First-principles data

When pyrite-type PbO₂ is calculated with HSE06 (remark: doubtful: it includes the strain energy of another functional's geometry), the formation energy is -0.74 eV/atom. As measured, PbO2 (plattnerite, P42/mnm) has a formation enthalpy of -277.4 kJ/mol (298.15 K). When SrSi7P10 (P1) is calculated with PET-OMat-S+D3(BJ) (machine-learned potential), the formation energy is -0.30 eV/atom. When Ca₄GeTe₃Se₂ (P1) is calculated with vdW-DF3-opt2 (remark: doubtful: it includes the strain energy of another functional's geometry), the formation energy is -1.48 eV/atom. When Au5Ag (P-62m) is calculated with PBEsol, the formation energy is -0.02 eV/atom. When Bi₂Si₃S₉ (P6₃/m) is calculated with r²SCAN, the formation energy is -0.53 eV/atom. We ran PBEsol on Sc6Co3AsP2 (C2) and found that its formation energy is -0.94 eV/atom. When K₂SCl₄Br₂ (I4/m) is calculated with PBEsol, the formation energy is -1.05 eV/atom. When CdNiF4 (Cmmm) is calculated with vdW-DF2 (remark: doubtful: it includes the strain energy of another functional's geometry), the formation energy is -2.18 eV/atom. We ran PBEsol on Ca₃MgC₆ (Pm) and found that its formation energy is -0.04 eV/atom. When CsRbScAgF₆ (R3) is calculated with r²SCAN, the formation energy is -3.21 eV/atom. When a 2D sheet of TaTe₃ (P2₁/m) (layer count 1) is calculated with r2SCAN+D3(BJ)-ATM+SOC (remark: doubtful: it includes the strain energy of another functional's geometry), the formation energy is -0.27 eV/atom. We ran r²SCAN on Ti₅Cu (Cmmm) and found that its formation energy is 0.04 eV/atom. We ran r²SCAN on SmOBr (P4/nmm) and found that its formation energy is -2.95 eV/atom. Experiment gives it a formation enthalpy of -941.3 kJ/mol (with estimated heat capacities, at 298 K, by Knudsen effusion). We ran GAM on Mg₂SbAsTe₄Br₂ (Cm) and found that its formation energy is -0.41 eV/atom. When Ca₃La₄ (I4/mmm) is calculated with r2SCAN+D3(BJ)+SOC (remark: doubtful: it includes the strain energy of another functional's geometry), the formation energy is 0.03 eV/atom. When MoGaO₃ (C2/c) is calculated with r²SCAN (remark: not the ground state), the formation energy is -1.75 eV/atom. When Ti₆IrCo (I4/mmm) is calculated with PBEsol, the formation energy is -0.36 eV/atom. When Rb4I3BrF4 (Amm2) is calculated with SevenNet-l3i5 (machine-learned potential), the formation energy is -1.89 eV/atom. When L12 YbIn₃ is calculated with LDA (remark: doubtful: it includes the strain energy of another functional's geometry), the formation energy is -0.46 eV/atom. When a 2D sheet of HfZrS₃Se (C2/m) (layer count 1) is calculated with MACE-MPA-0+D3(BJ) (machine-learned potential), the formation energy is -1.49 eV/atom. When Hf₂TiN₂ (C2/m) is calculated with WC (remark: doubtful: it includes the strain energy of another functional's geometry), the formation energy is -1.80 eV/atom. When a sheet of Sn2Se3 (P-3m1) (1 layer) is calculated with r2SCAN+rVV10 (remark: doubtful: it includes the strain energy of another functional's geometry), the formation energy is -0.38 eV/atom. When InAl₂NAs₂ (Cm) is calculated with r²SCAN, the formation energy is -0.53 eV/atom. When ZrMoN (P4/nmm) is calculated with HSE06 (remark: doubtful: it includes the strain energy of another functional's geometry), the formation energy is -1.22 eV/atom.